compound & symmetry & case & theory & remark & result & lab value \\
\hline
ordered Ga$_{0.75}$Al$_{0.25}$Sb & R3m & - & PBEsol & - & elastic constant C33 104.5 GPa; elastic constant C44 27.05 GPa; Poisson's ratio (Hill average) 0.256; Vickers hardness (empirical estimate) 4.627 GPa; longitudinal speed of sound in a polycrystal 4.228 km/s; transverse speed of sound in a polycrystal 2.423 km/s & - \\
InAl2Sb2As & I-4m2 & - & LDA & - & hole mass (harmonic mean over directions) 0.090 m_e & - \\
zincblende gallium antimonide & F$\bar{4}$3m & biaxial ε$_{∥}$ = +2.4%, (001) plane & PBEsol & - & bulk modulus 46 GPa & unstrained GaSb (F-43m): bulk modulus = 56.2 GPa (300 K, from elastic constants) \\
ZnHgS2 & P-4m2 & - & Stillinger-Weber (force field) & - & energy of mixing from ZnS and HgS in the F-43m structure 15.76 meV/atom & - \\
ordered Ga$_{0.5}$In$_{0.5}$P & P$\bar{4}$m2 & - & PBEsol & without LO-TO splitting & top optical phonon 355 cm-1 & Ga0.5In0.5P (alloy, F-43m): highest zone-centre phonon = 372 cm⁻¹ (infrared transmission) \\
rocksalt lithium chloride & - & biaxial ε$_{∥}$ = +3.6%, (001) plane & PBE & - & volume 17.8 Å³/atom & unstrained LiCl (Fm-3m): volume = 17.00 Å³/atom (diffraction) \\
Sc2InN3 & I4/mmm & - & PBEsol & - & shear modulus (Hill average) 131.9 GPa; Young's modulus (Hill average) 324.1 GPa; elastic constant C11 398.7 GPa; elastic constant C12 85.59 GPa; elastic constant C13 122.6 GPa & - \\
B6 Mo1 V2 & R$\bar{3}$m & - & PBEsol & - & density 6.040 g/cm³; mean distance to the nearest neighbour 1.924 Å; lattice constant a 5.221 Å; lattice constant c 9.178 Å; mean distance from V to its 12 nearest neighbours 2.315 Å; mean distance from Mo to its 12 nearest neighbours 2.321 Å & - \\
ordered In$_{0.5}$Al$_{0.5}$P & P$\bar{4}$m2 & under uniaxial strain of -3.6% in the [100] direction & HSE06@PBE & - & calculated band gap 1.92 eV & In0.5Al0.5P (alloy, F-43m): smallest direct gap = 2.69 eV (film, 5 K) \\
CuAl$_{2}$ (copper dialuminide) & P$\bar{3}$m1 & constrained to the NiAl$_{2}$ lattice & RPBE & - & density of states within about 0.2 eV of the Fermi level 0.259 states/eV per atom & - \\
Si2 Ta1 Ti1 & R$\bar{3}$m & - & r²SCAN & - & lowest optical phonon at the zone centre (negative if imaginary) 164.9 cm⁻¹ & - \\
antiperovskite Sr$_{3}$NSb & Pm$\bar{3}$m & (111) in-plane biaxial strain of +2.4%, no out-of-plane cell relaxation & LDA & - & energy relative to the unstrained cell 12.26 meV/atom; mean in-plane stress, positive in tension 2.969 GPa & - \\
K2Mg2SbP & Imma & - & LDA & doubtful & hole mass (harmonic mean over directions) 0.602 m_e & - \\
hcp rhenium & - & biaxial ε$_{∥}$ = -1.5%, (10$\bar{1}$0) plane & PET-MAD-S 1.6 (machine-learned potential) & - & volume 14.4 Å³/atom & unstrained Re (P63/mmc): volume = 14.71 Å³/atom (diffraction) \\
fcc titanium & - & - & PBEsol & - & bulk modulus 115 GPa & Ti (hcp, P63/mmc): bulk modulus = 107 GPa (polycrystal) \\
antifluorite Li2Se & Fm-3m & +2% uniaxial strain along [111] & HSE06@PBE & - & calculated band gap 3.76 eV & - \\
rocksalt lead telluride & Fm$\bar{3}$m & - & LDA & - & volume 32.6 Å³/atom & volume = 33.61 Å³/atom (298 K, diffraction) \\
Na1 P1 Sr1 & P$\bar{6}$2m & - & LDA & doubtful: it includes the strain energy of another functional's geometry & energy of formation -0.87 eV/atom & - \\
Ca1 P2 Zn2 & P$\bar{3}$m1 & under uniaxial strain of -3% in the [0001] direction & RPBE+D3 & - & volume 18.9 Å³/atom & unstrained Ca1 P2 Zn2 (P-3m1): volume = 19.31 Å³/atom (diffraction) \\
Tl3TaO4 & I-43m & - & r²SCAN & - & density 8.803 g/cm³; mean distance to the nearest neighbour 2.219 Å; lattice constant a 6.866 Å; mean distance from the O site to its first shell of neighbours 1.866 Å & - \\
ordered InSb$_{0.75}$As$_{0.25}$ & P$\bar{4}$3m & - & LDA & doubtful: it includes the strain energy of another functional's geometry & energy of formation -0.11 eV/atom & - \\
cubic mercury telluride & F$\bar{4}$3m & at p = 8 GPa & LDA & - & volume 29.4 Å³/atom & HgTe (F-43m) at ambient pressure: volume = 33.85 Å³/atom (diffraction) \\
zinc-blende BeS & F-43m & +2.4% uniaxial strain along [111] & r²SCAN & - & calculated smallest direct gap 5.803 eV & - \\
Ge1 Li1 Pd2 & Fm$\bar{3}$m & constrained to the LiPd$_{2}$Sn lattice & PBEsol & - & mean distance to the nearest neighbour 2.707 Å; mean distance from the Ge site to its 8 nearest neighbours 2.707 Å & - \\
Ta1 Ti1 W2 & P4mm & - & SevenNet-0 (machine-learned potential) & - & shear modulus (Hill average) 21.83 GPa; Young's modulus (Hill average) 63.21 GPa; elastic constant C11 246.3 GPa; elastic constant C12 181.9 GPa; elastic constant C13 174.1 GPa; elastic constant C33 253.9 GPa & - \\
C3 Nb2 Zr1 & P$\bar{3}$m1 & - & PBEsol & - & phonon-limited resistivity at 300 K 22.5 μΩ cm & - \\
wurtzite beryllium oxide & - & at p = 10 GPa & GW (G₀W₀@PBE) & - & calculated band gap 10.91 eV & BeO (P63mc) at ambient pressure: band gap = 10.4 eV \\
PtCoNiAl3 & P4mm & - & r²SCAN & - & calculated band gap 0.00 eV & - \\
Mo2 N3 Ta1 & P$\bar{6}$2m & - & PBEsol & - & energy of formation -0.78 eV/atom & - \\
Ca1 Ir2 & Fd$\bar{3}$m & constrained to the SrIr$_{2}$ lattice & vdW-DF2 & - & density of states within about 0.2 eV of the Fermi level 1.200 states/eV per atom & - \\
Ru (ruthenium) & Fm$\bar{3}$m & - & LDA & - & volume 13.2 Å³/atom & Ru (P63/mmc): volume = 13.57 Å³/atom (diffraction) \\
pyrite-type rhodium diselenide & - & - & PBE & - & volume 18.9 Å³/atom & volume = 17.84 Å³/atom (diffraction) \\